DFT results

compound; space group; system; method; remark; result; experiment
Ba3SrMg4; P4/mmm, no. 123; ε_[001] = +1.5%, uniaxial; DFT-LDA; -; mean atomic volume 36.3 Å3/atom; -
Fe6PtNi2; P-3m1; -; HISS; doubtful: it relaxed to a cell whose proportions differ from the given one's by over 8%; calculated VBM–CBM gap 0.00 eV; -
Lu2SnO; P4/nmm, no. 129; -; GGA-PBEsol; -; D(E) averaged from about 0.2 eV below to about 0.2 eV above E_F 0.174 states/eV per atom; -
SiC2N4; Pn-3m, no. 224; +2% isotropic strain within the (001) plane; CHGNet 0.3.0 (machine-learned potential); -; "strain energy per atom -0.725 meV atom⁻¹; mean in-plane stress (negative in compression) -0.302 GPa"; -
Sr2CuPd3P4; P-4m2, no. 115; +3% isotropic strain within the (001) plane; GGA-PBEsol; -; mean in-plane stress (negative in compression) 4.044 GPa; -
W3Se4STe; Cm, no. 8; -; r2SCAN+D3(BJ); -; "d_min(Te–first shell) 2.714 Å; first-shell Te bond distance (max.) 2.715 Å"; -
Fe3Ni7; C2/m, no. 12; +4.5% isotropic strain within the (001) plane; r²SCAN; -; magnetization M 1.45 μB per atom; unstrained Fe0.3Ni0.7 (alloy, Fm-3m): saturation moment per atom = 1.26 μB (magnetisation)
CaLaIrZn; Amm2, no. 38; ε_[001] = -2.25%, uniaxial; PET-OMat-S (machine-learned potential); -; mean atomic volume 24.6 Å3/atom; -
ZnTi2Te4; C2/m; -; optB88-vdW; -; D(E) averaged from about 0.2 eV below to about 0.2 eV above E_F 0.854 states/eV per atom; -
TaNb4CrC3; Cm, no. 8; -; SevenNet-0 (machine-learned potential); -; mean atomic volume 13.7 Å3/atom; -
LaErCu2Si2; P-3m1, no. 164; -; HSE; -; "D(E) averaged from about 0.2 eV below to about 0.2 eV above E_F 0.221 states/eV per atom; spin polarisation near the Fermi level 9.93 %; maximum site-projected spin moment 3.027 μ_B"; -
MgHg3S4; R3m, no. 160; ε_[1-100] = +2%, uniaxial; r²SCAN; -; mean atomic volume 25.4 Å3/atom; -
Mo2Co5NiAl4; I4/mmm, no. 139; -; PET-OMat-S (machine-learned potential); -; "c44 151.3 GPa; VRH Poisson's ratio 0.275; aggregate compressional wave velocity V_P 6.635 km s⁻¹; shear sound speed (polycrystalline) 3.695 km s⁻¹; Debye temperature from elastic wave velocities 533.6 K"; -
W4Te3Se5; Cm, no. 8; -; PET-MAD-S 1.6+D3(BJ) (machine-learned potential); -; "G_H 26.00 GPa; E_VRH 64.28 GPa; VRH Poisson's ratio 0.236"; -
Si2C3; C2/m, no. 12; uniaxial [100] strain of +2%, laterally clamped; GFN1-xTB (tight binding); doubtful; harmonic mean of the directional hole effective masses 0.424 mₑ; -
YbAu2; Fd-3m, no. 227; -; GGA-PBEsol; -; mean atomic volume 19.8 Å3/atom; YbAu2 (I4/mmm): volume = 19.53 Å³/atom (diffraction)
Si3Bi4; P-43m, no. 215; -; SCAN; -; mean atomic volume 30.7 Å3/atom; -
Si3TeO8; C2; on the lattice of TeSe3O8; HSE; -; m_e* 1.57 mₑ; -
K2PbSnGeTe4; Cm, no. 8; -; PET-MAD-S 1.6 (machine-learned potential); -; formation energy per atom -0.66 eV/atom; -
TaVN2; P-3m1, no. 164; -; r²SCAN; -; formation energy per atom -1.13 eV/atom; -
Co3GaVSe8; R3m, no. 160; -; GGA-PBEsol; -; D(E) averaged from about 0.4 eV below to about 0.4 eV above E_F 0.418 states/eV per atom; -
VSnS4; I-4, no. 82; -; r²SCAN; -; mean atomic volume 26.4 Å3/atom; -
CO2; P42/mnm; at 4 GPa; rev-vdW-DF2; -; mean atomic volume 11.4 Å3/atom; CO2 (Pa-3) at ambient pressure: volume = 14.82 Å³/atom (150 K, diffraction)
Ti2InTe4; P2/m, no. 10; constrained to the Zr2InTe4 lattice; HSE; -; Debye temperature from elastic wave velocities 165.3 K; -